Calculated properties

Q: What does DFT (PBEsol) give for trigonal LaFeO3 (P3m1, no. 156)?
A: The average volume per atom is 13.2 Å3/atom.
As measured, LaFeO3 (Pnma) has a volume of 12.14 Å³/atom (275 K, diffraction).

Q: What does SevenNet-0+D3(BJ) (machine-learned potential) give for monoclinic ScCu3Al2O6 (C2/m, no. 12)?
A: The GH is 59.23 GPa and the Young's modulus (Voigt–Reuss–Hill average) is 156.9 GPa.

Q: What does DFT (PBEsol) give for rhombohedral ordered In0.75Ga0.25P0.25As0.75 (R3m, no. 160) (-1.5% uniaxial strain parallel to [11-20])?
A: The energy relative to the unstrained structure is 1.497 meV/atom and the uniaxial stress (tension positive) is -1.156 GPa.

Task: estimate the DFT (PBE) result for orthorhombic Ga7P6As (Imm2, no. 44) (under uniaxial strain of +2% in the [100] direction, other dimensions fixed).
Answer: average distance from each atom to its closest neighbor 2.397 Å, d_min(Ga–first shell) 2.386 Å and distance from Ga to its farthest first-shell neighbor 2.478 Å

Task: estimate the DFT (PBEsol) result for trigonal Ru2Co (P-3m1, no. 164) (in the unit cell of Ru2Pt).
Answer: average distance from each atom to its closest neighbor 2.661 Å and average distance from the Co site to its 12 nearest neighbors 2.684 Å

Task: estimate the PBE+D3(BJ) result for trigonal GaB3N3P (P3m1, no. 156) (in the unit cell of AlB3N3P).
Answer: harmonic average of the effective mass of holes over crystal directions 0.567 m_0

Q: What does hybrid DFT (HSE06) give for trigonal LiMnOS (P3m1, no. 156) (remark: doubtful: the run may have ended in a false, metastable or unconverged electronic or spin state)?
A: The net magnetization is 0.50 μ_B/atom.

Task: estimate the DFT-LDA result for orthorhombic Pb2AlNbO6 (Pmm2, no. 25) ((001) biaxial strain, ε∥ = +1.5%, ε⊥ = 0) (remark: doubtful).
Answer: electron band mass 0.69 m_0

Q: What does DFT (r2SCAN) give for tetragonal MoB (I41/amd, no. 141) ((110) plane strained biaxially by -3.6%)?
A: The N(E) within ~0.2 eV of EF is 0.296 states/eV per atom, the energy relative to the unstrained structure is 67.16 meV/atom and the mean in-plane normal stress in the tension-positive convention is -30.84 GPa.

Q: What does DFT-LDA give for monoclinic SnPtSe4 (C2/m, no. 12) ((100) biaxial strain, ε∥ = +2.4%, ε⊥ = 0)?
A: The N(E) within ~0.2 eV of EF is 0.156 states/eV per atom.

Q: What does DFT (PBEsol) give for rutile TiO2 (P42/mnm, no. 136) (under an applied pressure of 6 GPa)?
A: The average volume per atom is 10.1 Å3/atom.
In the lab, TiO2 (P42/mnm) at ambient pressure shows a volume of 10.41 Å³/atom (diffraction).

Q: What does hybrid DFT (HSE06) give for monoclinic ordered Mg0.75Cd0.25F2 (C2/m, no. 12)?
A: The calculated min. direct gap is 7.583 eV.

Q: What does DFT (PBE) give for CSi3 (R3m) (-1.2% biaxial strain in the (0001) plane)?
A: The out-of-plane strain ε⊥ for the (0001) orientation is 0.863 %.

Q: What does DFT (PBEsol) give for beta-NaFeO2-type MgSiN2?
A: The electron band mass is 0.35 m_0.

Q: What does DFT (r2SCAN) give for monoclinic CaMn5O8 (C2, no. 5)?
A: The highest spin magnetic moment among all atomic sites is 4.450 μB.

Q: What does CHGNet 0.3.0 (machine-learned potential) give for ZrHfCN (Cm) (+3% biaxial strain in the (010) plane, other dimensions held)?
A: The energy relative to the unstrained structure is 33.09 meV/atom and the mean in-plane normal stress in the tension-positive convention is 13.32 GPa.

Task: estimate the DFT (PBEsol) result for tetragonal BaPbZr2O6 (P4/mmm, no. 123) (-1.6% uniaxial strain parallel to [001]).
Answer: energy relative to the unstrained structure 3.580 meV/atom and uniaxial stress (tension positive) -4.991 GPa

Q: What does DFT (PBEsol) give for Ta (Im-3m)?
A: The lattice parameter a is 3.283 Å, the mass density is 16.98 g/cm3, the average distance from each atom to its closest neighbor is 2.843 Å and the minimum distance from Ta to any other atom is 2.843 Å.
Measurements on it find a = 3.3 Å (cubic) and a density of 16600 kg/m³ (at STP).

Q: What does DFT (PBEsol) give for rhombohedral TiCrC2 (R-3m, no. 166) ((11-20) plane strained biaxially by +1.6%)?
A: The N(E) within ~0.2 eV of EF is 0.480 states/eV per atom, the average electron speed at the Fermi level is 2.824 10⁵ m/s, the energy relative to the unstrained structure is 8.650 meV/atom and the mean in-plane normal stress in the tension-positive convention is 9.825 GPa.

Q: What does MS2 give for ZnO (F-43m) (+3% uniaxial strain along [111])?
A: The average volume per atom is 12.0 Å3/atom.
Experimentally, unstrained ZnO (P63mc) has a volume of 11.90 Å³/atom (293 K, diffraction).

Q: What does PET-MAD-S 1.6 (machine-learned potential) give for tetragonal ordered Ga0.25In0.25Al0.5N (P4/mmm, no. 123) (under an applied pressure of 4 GPa)?
A: The average volume per atom is 9.6 Å3/atom.

Task: estimate the PBE0 result for cubic ordered Sn0.5Si0.5O2 (F-43m, no. 216).
Answer: calculated band gap 5.42 eV

Q: What does MACE-MPA-0 (machine-learned potential) give for orthorhombic WNbSi2 (Pmc21, no. 26) (remark: without LO-TO splitting)?
A: The highest-frequency Γ mode without LO–TO splitting is 389 cm^-1.

Q: What does r2SCAN+D4 give for zinc-blende AlAs (F-43m) (-2% uniaxial strain along [111])?
A: The average volume per atom is 22.4 Å3/atom.
In experiments on unstrained AlAs (F-43m), the volume is 22.67 Å³/atom (diffraction).

Q: What does PET-OMAD-S (machine-learned potential) give for L12 AuCu3 (in the unit cell of PdCu3)?
A: The K0 is 202 GPa.
As measured, unstrained AuCu3 (Pm-3m) has a bulk modulus of 152 GPa.

Task: estimate the DFT-LDA result for cubic Ag3Sb (Pm-3m, no. 221).
Answer: N(E) within ~0.2 eV of EF 0.282 states/eV per atom

Q: What does GLLB-SC give for tetragonal ordered Sn0.1Si0.4Ge0.5 (I-4, no. 82) (-0.5% uniaxial strain parallel to [001]) (remark: doubtful)?
A: The electron band mass is 0.27 m_0.

Q: What does SevenNet-0+D3(BJ) (machine-learned potential) give for glaserite-type K3NaSe2O8 (P-3m1)?
A: The K0 is 34 GPa.

Q: What does DFT (PBEsol) give for Y2TaNbO8 (Immm)?
A: The average volume per atom is 13.1 Å3/atom.

Task: estimate the DFT (PBE) result for tetragonal ordered Ga0.875Al0.125Bi (P-4m2, no. 115) (remark: doubtful).
Answer: N(E) within ~0.4 eV of EF 0.109 states/eV per atom

Task: estimate the DFT (r2SCAN) result for orthorhombic Zr3GeO8 (Pmmm, no. 47) (+3% uniaxial strain parallel to [010]).
Answer: average volume per atom 12.3 Å3/atom
In the lab, unstrained Zr3GeO8 (I-42m) shows a volume of 10.91 Å³/atom (diffraction).

Task: estimate the DFT-LDA result for NiHf2 (Fm-3m).
Answer: average volume per atom 18.6 Å3/atom
In the lab, NiHf2 (I4/mcm) shows a volume of 17.95 Å³/atom (diffraction).